First-principles data

When the (112) surface of YHf2WRe5 (space group C2221) is calculated with r2SCAN, the surface energy σ is 2.86 J m⁻².

When Ta$_{2}$Ce$_{2}$C$_{3}$ (space group Cmmm) is calculated with r2SCAN, the shear elastic modulus is 116 GPa and the elastic modulus (E) is 292 GPa.

We ran r2SCAN+rVV10 on rhombohedral ZnIn2S4 (space group R3m) and found that its shear elastic modulus is 21 GPa and its elastic modulus (E) is 55 GPa.

We ran r2SCAN+U on TiMn$_{5}$Ca$_{6}$O$_{18}$ (space group P2$_{1}$/c) and found that its shear elastic modulus is 114 GPa and its elastic modulus (E) is 286 GPa.

When Sn$_{2}$Sr$_{3}$Se$_{5}$ (space group P$\bar{1}$) is calculated with r2SCAN+rVV10, the K$_{0}$ is 40 GPa.

When Ta8W8PtC8N7 (space group P-6m2) is calculated with r2SCAN, the V/N is 10.9 A^3/atom.

We ran r2SCAN+rVV10 on Re$_{3}$W$_{2}$O$_{2}$N$_{8}$H$_{5}$ (space group Cm) and found that its K$_{0}$ is 158 GPa.

We ran r2SCAN+rVV10 on InZnGeAs$_{3}$ (space group Cm) and found that its V/N is 24.1 A^3/atom.

We ran PBEsol on CuTaO3 (space group C2/m) and found that its ΔH$_{f}$ is -2.10 eV per atom.

When ThCr$_{4}$Ac$_{3}$La$_{8}$N$_{20}$ (space group P4) is calculated with r2SCAN, the γ (most stable face and termination) is 1.12 J m⁻².

Experimentally, GeTe (Fm-3m) has a volume of 27.16 Å³/atom (diffraction). We ran vdW-DF3-opt2 on α-GeTe (space group R3m) and found that its V/N is 27.4 A^3/atom.

We ran r2SCAN+U on Ni27Os2O30 (space group P-1) and found that its net magnetic moment μ is 0.03 μ_B/atom.

When the (010) facet of PtBiTe (space group Pca2$_{1}$) is calculated with BEEF-vdW, on RPBE's structures, the ΔE$_{ads}$ of H* (DFT, BEEF-vdW) is 0.21 eV, the BEEF-vdW adsorption energy of CO is -0.42 eV and the ΔΔE_ads(H − CO) from DFT with BEEF-vdW is 0.63 eV.

When Co$_{8}$Se$_{3}$S$_{13}$ (space group P1) is calculated with r2SCAN, the net magnetic moment μ is 0.33 μ_B/atom.

When LaIr2Ge2 (space group P4/nmm) is calculated with r2SCAN, the V/N is 18.7 A^3/atom.

As measured, HfMn2 (P63/mmc) has a formation enthalpy of -61 kJ/mol (give or take 0.021, by direct synthesis calorimetry). We ran r2SCAN on HfMn2 (space group R-3m) and found that its ΔH$_{f}$ is -0.15 eV per atom.